Computed values

Compound; Space group; Method; Average volume per atom [Å3/atom]; observed
AgTi; P-3m1; r2SCAN; 17.4; AgTi (P4/mmm): volume = 17.17 Å³/atom (diffraction)
CrSi₃; P2/c; r2SCAN; 14.1; -
Sm₂La₃Ca₁₁O₁₄; P4mm; r²SCAN0; 15.7; -
V₂Te₃; C2/m; r²SCAN+rVV10; 24.4; -